Computed values

Task: estimate the PBEsol result for SnMg₃O (Pm3̄m).
Answer: atomic volume 16.4 Å3/atom

Task: estimate the PBE result for MnLaRbO₃ (Imm2) (under an applied pressure of 2 GPa).
Answer: atomic volume 15.7 Å3/atom

Q: What does LDA give for Ge3Si5C4 (Pm) (at 5 GPa)?
A: The atomic volume is 12.6 Å3/atom.

Q: What does SevenNet-0 (machine-learned potential) give for alpha-WB (I41/amd)?
A: The atomic volume is 10.6 Å3/atom.
Experimentally, it has a volume of 10.27 Å³/atom (diffraction).